First-principles data

compound  space group  case  functional  remark  result  lab value
W3MoSe8  P-6m2  -  rVV10  -  volume per atom 21.4 Å³/atom  -
AgI3  R-3m  -  BEEF-vdW  -  formation energy from the elements -0.34 eV atom⁻¹  -
Al3N2P  P3m1  -  revTPSS  -  density of states within about 0.4 eV of the Fermi energy 0.061 states/eV per atom  -
BaSn2Te3  P-3m1  -  PET-OMat-S (machine-learned potential)  -  min. optical phonon freq. at Γ (imag. as negative) 21.22 cm^-1  -
Ba2LiO2Br  R-3m  in the unit cell of Sr2LiO2Br  r2SCAN meta-GGA  -  min. optical phonon freq. at Γ (imag. as negative) 44.23 cm^-1; average high-frequency dielectric constant 3.410; direction-averaged n(0) 1.847; ne − no -0.145  -
Hf3ZrSe8  P2/m  -  HSE06 hybrid DFT  -  calculated Eg (direct) 0.637 eV  -
Na2CdZrO4  I-4  -  HSE06 hybrid DFT  -  calculated energy gap 4.11 eV  -
YRhZn  Cmcm  -  r2SCAN meta-GGA  -  density of states within about 0.2 eV of the Fermi energy 0.481 states/eV per atom; direction-averaged ωp 4.168 eV; (ρλ)_avg over directions 15.11 10⁻¹⁶ Ω m²  -
LaPO4  I41/a  -  DFT (PBEsol)  -  volume per atom 12.2 Å³/atom  LaPO4 (P21/c): volume = 12.66 Å³/atom (diffraction)
VCu3  Pm-3m  -  SevenNet-l3i5 (machine-learned potential)  -  bulk elastic modulus 161 GPa  -
CsNbCl6  R-3  -  PET-MAD-S 1.6 (machine-learned potential)  -  formation energy from the elements -1.79 eV atom⁻¹  -
SrHfO3  R-3  (0001) biaxial strain, ε∥ = +2%, ε⊥ = 0  v2-sregTM  -  calculated energy gap 4.36 eV  unstrained SrHfO3 (cubic perovskite, Pm-3m): band gap = 6.1 eV
HfTi3N2  Imma  -  r2SCAN+SOC  -  volume per atom 13.1 Å³/atom  -
RbOsF6  R-3  -  r2SCANh  -  volume per atom 15.8 Å³/atom  -
BiSbS2Te  P2/m  -  r2SCAN+D3(BJ)  doubtful  average high-frequency dielectric constant 17.99; direction-averaged n(0) 4.242  -
CdY2ScC  P4/mmm  -  HSE06 hybrid DFT  -  bulk elastic modulus 83 GPa  -